Sc2Co3Si (P63/mmc) by GGA-PBE -> V/N 13.6 Å³/atom; vs measured: volume = 13.96 Å³/atom (diffraction)
Li7Co4O12 (C2) by r2SCAN+U -> V/N 8.3 Å³/atom
Cs2TlBiAs2 (Cmcm) by r2SCAN+rVV10 -> V/N 34.6 Å³/atom
UOS (P4/nmm) by r2SCAN meta-GGA -> V/N 16.7 Å³/atom; vs measured: volume = 16.43 Å³/atom (100 K, diffraction)